Computed values

yttrium telluride Y8Te3 in R-3m, at 8 GPa | r2SCAN meta-GGA | near-Fermi-level density of states (DOS, window half-width ≈ 0.4 eV) 0.942 states/eV per atom
tantalum hafnium oxide TaHf5O12 in C2/m | r2SCAN meta-GGA | near-Fermi-level density of states (DOS, window half-width ≈ 0.4 eV) 0.295 states/eV per atom
La8P2Te4SeS in C2/m | r²SCAN+SOC | near-Fermi-level density of states (DOS, window half-width ≈ 0.4 eV) 0.446 states/eV per atom
Sn5S3Se6Te in P3m1, on the lattice of Pt5S3Se6Te | rev-vdW-DF2 | near-Fermi-level density of states (DOS, window half-width ≈ 0.4 eV) 0.309 states/eV per atom
MnAl6 in Cmcm, -2.25% uniaxial strain along [001] | r2SCAN meta-GGA | near-Fermi-level density of states (DOS, window half-width ≈ 0.4 eV) 0.318 states/eV per atom | energy relative to the unstrained structure 3.686 meV per atom | σ_uniaxial (tensile > 0) -3.587 GPa
hafnium tin telluride HfSnTe4 in P-3m1 | r²SCAN+D3(BJ) | near-Fermi-level density of states (DOS, window half-width ≈ 0.4 eV) 0.271 states/eV per atom
HfPt4Se7Te3 in P3m1 | LAK | near-Fermi-level density of states (DOS, window half-width ≈ 0.4 eV) 0.243 states/eV per atom
La2AsSe in Fmmm | HSE06 hybrid DFT | near-Fermi-level density of states (DOS, window half-width ≈ 0.4 eV) 0.336 states/eV per atom
Sc4GeSe3 in P2/c, -3% biaxial strain in the (001) plane | r²SCAN-L | near-Fermi-level density of states (DOS, window half-width ≈ 0.4 eV) 0.431 states/eV per atom
UAuSb2 in P4/nmm, +3% biaxial strain in the (001) plane | HSEsol | near-Fermi-level density of states (DOS, window half-width ≈ 0.4 eV) 0.472 states/eV per atom
V-Mn-Au compound V2Mn3Au in P6_3/mmc, on the lattice of Nb2Mn3Au | HSE06 hybrid DFT | near-Fermi-level density of states (DOS, window half-width ≈ 0.4 eV) 0.694 states/eV per atom
Sc6Mn3AlGa2C3 in C2/m, -2.4% uniaxial strain along [100] | DFT (PBEsol) | near-Fermi-level density of states (DOS, window half-width ≈ 0.4 eV) 0.441 states/eV per atom | energy relative to the unstrained structure 5.480 meV per atom | σ_uniaxial (tensile > 0) -4.928 GPa
Mg-Zr-Ir-Rh compound MgZrIrRh in P-42m | HSEsol+SOC | near-Fermi-level density of states (DOS, window half-width ≈ 0.4 eV) 0.224 states/eV per atom
BeCu2SiSe4 in Amm2 | DFT-LDA | near-Fermi-level density of states (DOS, window half-width ≈ 0.4 eV) 0.197 states/eV per atom
Fe-Co-Pt-Ni compound Fe3Co2Pt4Ni3 in P2/m | DFT (PBEsol) | near-Fermi-level density of states (DOS, window half-width ≈ 0.4 eV) 0.817 states/eV per atom | spin polarization P close to the Fermi level -38.65 % | largest atomic spin magnetic moment 2.991 μ_B
Ir2CoPdSi2 in P3m1, -3% biaxial strain in the (0001) plane | DFT (PBEsol) | near-Fermi-level density of states (DOS, window half-width ≈ 0.4 eV) 0.630 states/eV per atom | spin polarization P close to the Fermi level -28.94 % | largest atomic spin magnetic moment 1.256 μ_B | energy relative to the unstrained structure 29.71 meV per atom | ⟨σ_∥⟩ (tension positive) -11.78 GPa
copper difluoride in Pa-3 | DFT (PBEsol) | near-Fermi-level density of states (DOS, window half-width ≈ 0.4 eV) 0.491 states/eV per atom | spin polarization P close to the Fermi level -88.77 % | largest atomic spin magnetic moment 0.723 μ_B [observed: CuF2 (P21/c): ordered moment = 0.75 μB (for Cu, at 1.9 K, by neutron diffraction, on a powder)]
barium gold oxide Ba4Au2O in P2_1/m | DFT (PBEsol) | near-Fermi-level density of states (DOS, window half-width ≈ 0.4 eV) 0.658 states/eV per atom
Nb-Ga-Sn compound Nb2GaSn3 in Fdd2 | DFT (PBEsol) | near-Fermi-level density of states (DOS, window half-width ≈ 0.4 eV) 0.557 states/eV per atom
Ru-Rh-Ni-Al compound Ru4Rh2NiAl7 in C2/m, at 12 GPa | DFT (PBEsol) | near-Fermi-level density of states (DOS, window half-width ≈ 0.4 eV) 0.307 states/eV per atom
Mo-Ru-Co compound Mo2Ru7Co3 in Pm | HSE06 hybrid DFT | near-Fermi-level density of states (DOS, window half-width ≈ 0.4 eV) 0.565 states/eV per atom
RaSrCaFeS6 in F-43m, spins alternating (111) planes | DFT (PBEsol) | near-Fermi-level density of states (DOS, window half-width ≈ 0.4 eV) 0.789 states/eV per atom | largest atomic spin magnetic moment 1.972 μ_B | ΔE relative to the FM-initialized calculation 10.19 meV per Fe atom
In-Rh compound In2Rh in I4/mcm | WC | near-Fermi-level density of states (DOS, window half-width ≈ 0.4 eV) 0.506 states/eV per atom
Y-Pd-Bi compound YPd2Bi in Pm-3m | MGGAC (remark: doubtful) | near-Fermi-level density of states (DOS, window half-width ≈ 0.4 eV) 0.362 states/eV per atom
MnCu4Sn in R3m | r2SCAN meta-GGA | near-Fermi-level density of states (DOS, window half-width ≈ 0.4 eV) 0.184 states/eV per atom | largest atomic spin magnetic moment 4.320 μ_B [observed: MnCu4Sn (F-43m): ordered moment = 4.7 μB (for Mn, at 22 K, by neutron diffraction)]
Co-Ga compound Co5Ga6 in Immm, -2% uniaxial strain along [100] | DFT (PBEsol) | near-Fermi-level density of states (DOS, window half-width ≈ 0.4 eV) 0.553 states/eV per atom | energy relative to the unstrained structure 3.847 meV per atom | σ_uniaxial (tensile > 0) -4.845 GPa
V-Sn compound VSn4 in I-42m, +2% uniaxial strain along [100], other dimensions held | DFT (PBEsol) | near-Fermi-level density of states (DOS, window half-width ≈ 0.4 eV) 0.625 states/eV per atom | energy relative to the unstrained structure 2.220 meV per atom | σ_uniaxial (tensile > 0) 1.581 GPa
Fe2Ni5Pd5 in Pmm2, Pmm2 order with 67% unlike pairs | r2SCAN meta-GGA | near-Fermi-level density of states (DOS, window half-width ≈ 0.4 eV) 0.772 states/eV per atom | spin polarization P close to the Fermi level -66.15 % | largest atomic spin magnetic moment 3.381 μ_B | total energy with respect to the Pmmm configuration with 67% unlike-atom pairs 3.306 meV per atom
tantalum trisulphide in P2_1/m | r²SCAN+D3(BJ) (remark: doubtful) | near-Fermi-level density of states (DOS, window half-width ≈ 0.4 eV) 0.225 states/eV per atom
La8As2Sb2SeS3 in C2/m | HSE06 hybrid DFT | near-Fermi-level density of states (DOS, window half-width ≈ 0.4 eV) 0.336 states/eV per atom
nickel diselenide in Pa-3 | DFT (PBEsol) | near-Fermi-level density of states (DOS, window half-width ≈ 0.4 eV) 0.599 states/eV per atom | modulus of rigidity (Hill average) 49.01 GPa | VRH-averaged elastic modulus E 128.0 GPa | elastic stiffness c11 181.2 GPa | elastic stiffness c12 74.49 GPa | elastic stiffness c44 46.31 GPa
Mn-Ga-Al-In compound Mn2Ga2AlIn in Amm2 | BEEF-vdW | near-Fermi-level density of states (DOS, window half-width ≈ 0.4 eV) 0.563 states/eV per atom | spin polarization P close to the Fermi level -13.40 % | largest atomic spin magnetic moment 1.707 μ_B